Calculated properties

At the r2SCAN level, AgCu3 (Pmmm) shows a ΔH_f of 0.09 eV atom⁻¹. According to GAM, CdB2TiO6 (R-3) has a directionally averaged hole effective mass (harmonic mean) of 1.209 m_e. Measurements on Te (P3221) find a volume of 33.77 Å³/atom (diffraction). According to r2SCAN, Te (Pm3̄m) (remark: doubtful: two programs disagree under PBEsol) has a V/N of 32.4 Å3/atom. At the HSE06 level, GaCa₃O (Pm3̄m) (+1.6% equibiaxial strain in (001)) (remark: doubtful: the k-mesh, or the interpolation on it, may be too coarse) shows an elastic strain energy of 4.080 meV/atom and a mean in-plane stress σ_∥ (positive = tensile) of 1.729 GPa.